Computed values

At the a Pourbaix diagram (LDA, with tabulated energies of ions and oxides) level, Mg3In (No. 194) (pH: 7.4) shows a driving force to decompose in water at pH 7.4 and 0 V of 3.21 eV per atom, a share of its atoms other than O and H that dissolve or leave as gas at pH 7.4 and 0 V of 75 % and a volume of the solids with oxygen that it turns into at pH 7.4 and 0 V, over its own of 0.7.